Calculated properties

formula, symmetry, case, measured, functional, remark, result
CaLaAl₈, #65, -, -, PET-OMat-S (machine-learned potential), -, shear modulus (Hill average) 22.80 GPa; Young's modulus (Hill average) 60.93 GPa
wurtzite BAs, #186, -, "BAs (cubic, F-43m): Young's modulus = 388 GPa (single crystal); BAs (zincblende, F-43m): shear modulus = 128 GPa (single crystal, averaged)", MACE-MPA-0 (machine-learned potential), -, shear modulus (Hill average) 81.88 GPa; Young's modulus (Hill average) 210.9 GPa; elastic constant C11 268.7 GPa; elastic constant C12 114.1 GPa; elastic constant C13 90.45 GPa; elastic constant C33 369.7 GPa
Mg3SSe2, I-4m2, -, -, PBE, -, shear modulus (Hill average) 17.33 GPa; Young's modulus (Hill average) 46.48 GPa; elastic constant C11 77.77 GPa; elastic constant C12 26.53 GPa; elastic constant C13 42.08 GPa
InAl2, I4/mmm, -, -, PET-OMAD-S (machine-learned potential), -, shear modulus (Hill average) 10.87 GPa; Young's modulus (Hill average) 30.66 GPa; elastic constant C11 87.33 GPa; elastic constant C12 42.65 GPa; elastic constant C13 47.49 GPa; elastic constant C33 65.70 GPa
ordered Sn₀.₁₂₅Si₀.₈₇₅C, #156, -, -, MACE-MPA-0 (machine-learned potential), -, shear modulus (Hill average) 138.7 GPa; Young's modulus (Hill average) 339.1 GPa; elastic constant C11 410.6 GPa; elastic constant C12 121.5 GPa; elastic constant C13 72.98 GPa; elastic constant C33 476.6 GPa
Mg₄GeSiO₈, #156, -, -, MACE-MPA-0 (machine-learned potential), -, shear modulus (Hill average) 57.24 GPa; Young's modulus (Hill average) 145.8 GPa; elastic constant C11 153.4 GPa; elastic constant C12 73.48 GPa; elastic constant C13 58.09 GPa; elastic constant C33 312.0 GPa
cubic diamond (C), -, -, "shear modulus = 533 GPa (diamond, polycrystal, 298 K), Young's modulus = 1100 GPa (diamond, approximate value), C11 = 1076 GPa (diamond, 300 K), C12 = 125 GPa (cubic, single crystal), C44 = 578 GPa (diamond, single crystal, 298 K, adiabatic)", PBEsol, -, shear modulus (Hill average) 529.7 GPa; Young's modulus (Hill average) 1144 GPa; elastic constant C11 1075 GPa; elastic constant C12 142.8 GPa; elastic constant C44 576.7 GPa
Cs2NaYCl6, Fm-3m, on the lattice of Cs2NaLaCl6, -, PET-MAD-S 1.6 (machine-learned potential), -, shear modulus (Hill average) 9.68 GPa; Young's modulus (Hill average) 23.71 GPa; elastic constant C11 30.39 GPa; elastic constant C12 6.37 GPa; elastic constant C44 8.37 GPa; Poisson's ratio (Hill average) 0.225
Na₄ZnPAs, #160, -, -, MACE-MPA-0 (machine-learned potential), -, shear modulus (Hill average) 13.08 GPa; Young's modulus (Hill average) 34.03 GPa; elastic constant C11 53.44 GPa; elastic constant C12 18.27 GPa; elastic constant C13 13.52 GPa; elastic constant C33 58.85 GPa
LiScF₄, #166, -, -, SevenNet-0 (machine-learned potential), -, shear modulus (Hill average) 25.27 GPa; Young's modulus (Hill average) 66.32 GPa; elastic constant C11 131.3 GPa; elastic constant C12 50.82 GPa; elastic constant C13 30.76 GPa; elastic constant C33 72.70 GPa
TiNbSi4, Amm2, -, -, PET-OMat-S (machine-learned potential), -, shear modulus (Hill average) 88.85 GPa; Young's modulus (Hill average) 221.0 GPa
YNbO₄, #65, -, -, SevenNet-0 (machine-learned potential), -, shear modulus (Hill average) 56.11 GPa; Young's modulus (Hill average) 150.3 GPa; Poisson's ratio (Hill average) 0.339; longitudinal speed of sound in a polycrystal 6.852 km/s; transverse speed of sound in a polycrystal 3.379 km/s; elastic Debye temperature 470.4 K
GaAlNP, #156, -, -, PET-OMat-S (machine-learned potential), -, shear modulus (Hill average) 60.64 GPa; Young's modulus (Hill average) 153.9 GPa; elastic constant C11 193.0 GPa; elastic constant C12 65.68 GPa; elastic constant C13 63.66 GPa; elastic constant C33 230.7 GPa
Ca2NH, P-3m1, -, -, SevenNet-0+D3(BJ) (machine-learned potential), -, shear modulus (Hill average) 30.77 GPa; Young's modulus (Hill average) 77.29 GPa; elastic constant C11 118.7 GPa; elastic constant C12 38.45 GPa; elastic constant C13 17.00 GPa; elastic constant C33 98.66 GPa
GaAlAs2, Pmn21, -, -, GFN1-xTB (tight binding), -, shear modulus (Hill average) 28.99 GPa; Young's modulus (Hill average) 75.23 GPa; Poisson's ratio (Hill average) 0.297; Vickers hardness (empirical estimate) 4.378 GPa; longitudinal speed of sound in a polycrystal 4.734 km/s; transverse speed of sound in a polycrystal 2.542 km/s
SnPbSi₁₄, #111, -, -, PET-OMat-S (machine-learned potential), -, shear modulus (Hill average) 47.39 GPa; Young's modulus (Hill average) 117.7 GPa; elastic constant C11 122.7 GPa; elastic constant C12 52.34 GPa; elastic constant C13 52.72 GPa; elastic constant C33 122.8 GPa
MgHg₅Se₃Te₃, #156, at the lattice parameters of MgCd₅Se₃Te₃, -, PBEsol, "doubtful: the k-mesh, or the interpolation on it, may be too coarse", shear modulus (Hill average) 10.59 GPa; Young's modulus (Hill average) 29.57 GPa; elastic constant C11 62.17 GPa; elastic constant C12 47.02 GPa; Poisson's ratio (Hill average) 0.396; longitudinal speed of sound in a polycrystal 2.882 km/s
Mg₆WSO₁₂, #148, -, -, PET-OMAD-S (machine-learned potential), -, shear modulus (Hill average) 77.13 GPa; Young's modulus (Hill average) 197.0 GPa; elastic constant C11 252.3 GPa; elastic constant C12 85.17 GPa; elastic constant C13 100.7 GPa; elastic constant C33 246.7 GPa
SbIn, #12, -, "SbIn (F-43m): longitudinal speed of sound = 3.59 km/s (293 K), transverse speed of sound = 1.91 km/s (293 K), Debye temperature = 203 K (referred to 0 K); SbIn (sphalerite, F-43m): Poisson's ratio = 0.27; SbIn (zincblende, F-43m): shear modulus = 24.2 GPa (isotropic polycrystal average), Young's modulus = 61.9 GPa (isotropic polycrystal average)", PET-OMAD-S (machine-learned potential), -, shear modulus (Hill average) 10.61 GPa; Young's modulus (Hill average) 29.66 GPa; Poisson's ratio (Hill average) 0.398; longitudinal speed of sound in a polycrystal 2.891 km/s; transverse speed of sound in a polycrystal 1.189 km/s; elastic Debye temperature 134.9 K
alpha-BeCl₂, #72, -, -, LDA, -, shear modulus (Hill average) 7.38 GPa; Young's modulus (Hill average) 18.97 GPa; Poisson's ratio (Hill average) 0.285
Sc₂InGaO₆, #187, -, -, SevenNet-l3i5 (machine-learned potential), -, shear modulus (Hill average) 60.66 GPa; Young's modulus (Hill average) 162.1 GPa; elastic constant C11 252.3 GPa; elastic constant C12 157.2 GPa; elastic constant C13 114.6 GPa; elastic constant C33 219.0 GPa
Sc₂ZrAs₂Se₂, #47, -, -, PET-OMAD-S (machine-learned potential), -, shear modulus (Hill average) 43.77 GPa; Young's modulus (Hill average) 112.2 GPa
zinc-blende InP, F-43m, -, "shear modulus = 36.5 GPa (zincblende, isotropic polycrystal average), Young's modulus = 93.8 GPa (zincblende, isotropic polycrystal average)", GFN1-xTB (tight binding), -, shear modulus (Hill average) 26.07 GPa; Young's modulus (Hill average) 69.33 GPa; energy relative to the wurtzite structure -12.57 meV/atom
Cu2BrI, Pmc21, on the lattice of Cu2ClI, -, SevenNet-l3i5 (machine-learned potential), -, shear modulus (Hill average) 9.99 GPa; Young's modulus (Hill average) 28.36 GPa
Sr₅Cd₄Al, #123, -, -, SevenNet-l3i5 (machine-learned potential), -, shear modulus (Hill average) 13.53 GPa; Young's modulus (Hill average) 34.27 GPa; elastic constant C11 37.38 GPa; elastic constant C12 17.60 GPa; elastic constant C13 17.79 GPa; elastic constant C33 38.89 GPa
LaBiSc₂O₆, #164, -, -, MACE-MPA-0 (machine-learned potential), -, shear modulus (Hill average) 53.44 GPa; Young's modulus (Hill average) 141.2 GPa; elastic constant C11 194.8 GPa; elastic constant C12 109.4 GPa; elastic constant C13 95.96 GPa; elastic constant C33 193.1 GPa
GaAs, Pa-3, on the lattice of InAs, "unstrained GaAs (F-43m): shear modulus = 46.6 GPa, Young's modulus = 116 GPa, Poisson's ratio = 0.24", GFN1-xTB (tight binding), -, shear modulus (Hill average) 25.11 GPa; Young's modulus (Hill average) 61.23 GPa; elastic constant C11 73.11 GPa; elastic constant C12 17.98 GPa; elastic constant C44 23.60 GPa; Poisson's ratio (Hill average) 0.219
Ti3AlSi, Pm-3m, -, -, PET-MAD-S 1.6 (machine-learned potential), -, shear modulus (Hill average) 41.70 GPa; Young's modulus (Hill average) 110.9 GPa; elastic constant C11 281.3 GPa; elastic constant C12 21.72 GPa; elastic constant C44 14.64 GPa; Poisson's ratio (Hill average) 0.329
HfC, #225, at the lattice parameters of NbC, "unstrained HfC (B1 NaCl, Fm-3m): C11 = 500 GPa (298 K), C12 = 114 GPa (298 K); unstrained HfC (Fm-3m): shear modulus = 193 GPa (300 K), Young's modulus = 462 GPa (polycrystal, 298 K, C/Hf 0.967, adjusted to zero porosity), C44 = 180 GPa, Poisson's ratio = 0.18 (298 K)", PET-OMAD-S (machine-learned potential), -, shear modulus (Hill average) 208.7 GPa; Young's modulus (Hill average) 528.7 GPa; elastic constant C11 819.4 GPa; elastic constant C12 157.5 GPa; elastic constant C44 151.9 GPa; Poisson's ratio (Hill average) 0.267
HfZrNb₂N₄, #47, -, -, MACE-MPA-0 (machine-learned potential), -, shear modulus (Hill average) 89.21 GPa; Young's modulus (Hill average) 241.2 GPa
MnCoTi₂O₆, #146, -, -, rigid-ion Morse (force field), not the ground state, shear modulus (Hill average) 71.56 GPa; Young's modulus (Hill average) 185.3 GPa; elastic constant C11 305.4 GPa; elastic constant C12 119.6 GPa; elastic constant C13 72.29 GPa; elastic constant C33 236.5 GPa
InGa2AlSb4, R3m, -, -, PET-MAD-S 1.6 (machine-learned potential), -, shear modulus (Hill average) 25.34 GPa; Young's modulus (Hill average) 64.38 GPa; elastic constant C11 84.18 GPa; elastic constant C12 29.46 GPa; elastic constant C13 24.99 GPa; elastic constant C33 93.69 GPa